First-principles data

## HfSe<sub>6</sub>V<sub>2</sub> (space group C2/m, No. 12), with the lattice vectors of HfPt<sub>2</sub>Se<sub>6</sub>
r2SCAN+rVV10 results
net magnetic moment μ: 0.26 Bohr magnetons per atom

## scheelite cerium(III) vanadate
PBEsol results
net magnetic moment μ: 0.17 Bohr magnetons per atom

## AuNi<sub>9</sub>Sn<sub>2</sub> (space group P4/mmm, No. 123)
PBEsol+SOC results
net magnetic moment μ: 0.14 Bohr magnetons per atom

## AlMn<sub>5</sub> (space group Cmmm, No. 65)
LDA results
net magnetic moment μ: 0.54 Bohr magnetons per atom

## CuCl2, sheet, +2.4% uniaxial strain in its plane, at right angles to a shortest lattice vector, other dimensions held
HSE03 results
net magnetic moment μ: 0.33 Bohr magnetons per atom

## AlCa<sub>2</sub>CrF<sub>10</sub> (space group P-1, No. 2), pressure: 6 GPa
N12 results
net magnetic moment μ: 0.21 Bohr magnetons per atom

## NaCl-type plutonium antimonide, (001) plane strained biaxially by +2.25%
r²SCAN results
net magnetic moment μ: 2.50 Bohr magnetons per atom
experimental value: unstrained PuSb (Fm-3m): saturation moment per atom 0.34 μB (single crystal, 5 K, SQUID magnetization)

## FeNi<sub>8</sub>Pt<sub>3</sub> (space group P2/m, No. 10), ε<sub>biax</sub> = +3% in the (100) plane, all other strains zero
PBEsol results
net magnetic moment μ: 0.78 Bohr magnetons per atom

## LaO<sub>4</sub>SrV (space group I4mm, No. 107)
r²SCAN results
net magnetic moment μ: 0.29 Bohr magnetons per atom

## Mo3Co3Pt (space group R3m), at 8 GPa
PBEsol results
net magnetic moment μ: 0.32 Bohr magnetons per atom

## EuPt (space group P6<sub>3</sub>/mmc, No. 194)
HSE06 results
net magnetic moment μ: 3.55 Bohr magnetons per atom

## Br<sub>5</sub>ClTi<sub>2</sub> (space group Amm2, No. 38), with the lattice vectors of Zr<sub>2</sub>Br<sub>5</sub>Cl
PBEsol results
net magnetic moment μ: 0.12 Bohr magnetons per atom

## CrHf<sub>2</sub>Mn (space group Fm-3m, No. 225)
PBEsol results
net magnetic moment μ: 0.62 Bohr magnetons per atom

## Tl2LiCrH6 (space group P-3m1)
MS2 results
net magnetic moment μ: 0.30 Bohr magnetons per atom

## FePd<sub>2</sub>Zn (space group I4/mmm, No. 139), ↑↓↑↓ spin order
PBEsol results
net magnetic moment μ: 0.00 Bohr magnetons per atom

## Fe<sub>3</sub>Ni<sub>4</sub>Pt (space group C2/m, No. 12), (010) plane strained biaxially by -3%
PBEsol results
net magnetic moment μ: 1.38 Bohr magnetons per atom